We ran AM05 on Ti3Ge4Si2 (C222) and found that its average DOS within approximately ±0.2 eV of the Fermi level is 0.436 states/eV per atom.
When TaMoRu3Rh3 (P-6m2) is calculated with r2SCAN, the theoretical density is 12.99 g cm⁻³, the mean nearest-neighbour (NN) spacing is 2.694 Å, the lattice constant a is 5.478 Å, the unit-cell parameter c is 4.373 Å and the mean distance between the rhodium site and the 12 closest atoms is 2.718 Å.
We ran PBEsol on Ti2Ga3B (Imm2) and found that its formation energy per atom is -0.2 eV atom⁻¹.
When Nb2W5 (R-3m) (+1% biaxial (0001) strain at constant perpendicular cell length) is calculated with HSE06, the average DOS within approximately ±0.2 eV of the Fermi level is 0.358 states/eV per atom and the total energy per atom referenced to zero strain is 6.496 meV per atom.
When NaBiS2 (R-3m) is calculated with WC, the computed VBM–CBM gap is 1.1 eV. In experiments on NaBiS2 (alloy, Fm-3m), the band gap is 1.4 eV (nanostructure, optical absorption).
When Sc3AlPb (Pm-3m) is calculated with AM05, the average DOS within approximately ±0.2 eV of the Fermi level is 0.461 states/eV per atom.
We ran HSE06 on C-type Y2O3 and found that its atomic volume is 15 Å^3/atom. When Y2O3 (Ia-3) is measured, the volume is 14.89 Å³/atom (diffraction).
When Ti4Fe (I4/m) is calculated with EAM (force field) (remark: without LO-TO splitting), the maximum zone-center phonon frequency (no LO-TO splitting) is 301 cm-1.
When ordered AuCd0.5Zn0.5 (P4/mmm) is calculated with r2SCAN, the atomic volume is 17 Å^3/atom.
When VSn (P6/mmm) is calculated with WC, the average DOS within approximately ±0.2 eV of the Fermi level is 0.871 states/eV per atom.
We ran r2SCAN+SOC on V3Mo2 (R-3m) and found that its atomic volume is 14 Å^3/atom.
When InAl3NSb3 (R3m) is calculated with SevenNet-0 (machine-learned potential), the Hill shear modulus is 9.92 GPa, the Hill-averaged Young's modulus is 27.88 GPa, the stiffness matrix element C11 is 66.20 GPa, the stiffness matrix element C12 is 50.31 GPa, the stiffness matrix element C13 is 35.31 GPa and the stiffness matrix element C33 is 71.08 GPa.
We ran HISS on Ag2CuAsTe4 (I-4) (+2% (110) biaxial strain) and found that its atomic volume is 30 Å^3/atom.
We ran r2SCAN on Cu2Al2SeSTe2 (C2) (uniaxially strained by +1.5% along [010]) and found that its first-shell Te bond distance (max.) is 2.602 Å and its ⟨ε⊥⟩ is -0.523 %.
When In2SnGeBi2 (Pm) is calculated with SOGGA11, the atomic volume is 27 Å^3/atom.
When Al4N3P (P-43m) is calculated with r2SCANh (remark: doubtful), the computed VBM–CBM gap is 0.7 eV.
When GaAlB2P4 (Amm2) is calculated with PBEsol, the wavenumber of the lowest-lying optical phonon at the Brillouin zone centre (negative if imaginary) is 101.1 cm-1.
We ran HSE06 on LaCuSn (P6_3mc) (at the lattice parameters of LaAuSn) (remark: without LO-TO splitting) and found that its maximum zone-center phonon frequency (no LO-TO splitting) is 144 cm-1.
We ran r2SCAN on Ba2Pd2SiGe5 (Amm2) (+1.2% shear deformation between [010] and [100]) and found that its average DOS within approximately ±0.2 eV of the Fermi level is 0.354 states/eV per atom, its total energy per atom referenced to zero strain is 0.143 meV per atom and its τ is 0.266 GPa.
When Sr2CaInN (P4/mmm) is calculated with PBEsol, the ρ(300 K) is 101 μΩ·cm.
We ran HSE06 on Mg3BN3 (P6_3/mmc) (P = 4 GPa) and found that its computed smallest direct gap is 2.646 eV.
We ran r2SCAN on Na2LiN9 (C2/m) and found that its average ε∞ is 2.447 and its n_avg (long-wavelength limit, mean over directions) is 1.564.
We ran HSE06 on Ag3InAl2Se6 (I-4) and found that its atomic volume is 26 Å^3/atom.
When Cd4SiGeO8 (F-43m) (at the lattice parameters of Zn4SiGeO8) is calculated with r2SCAN, the mean nearest-neighbour (NN) spacing is 1.780 Å and the mean distance between the cadmium site and the 6 closest atoms is 2.148 Å.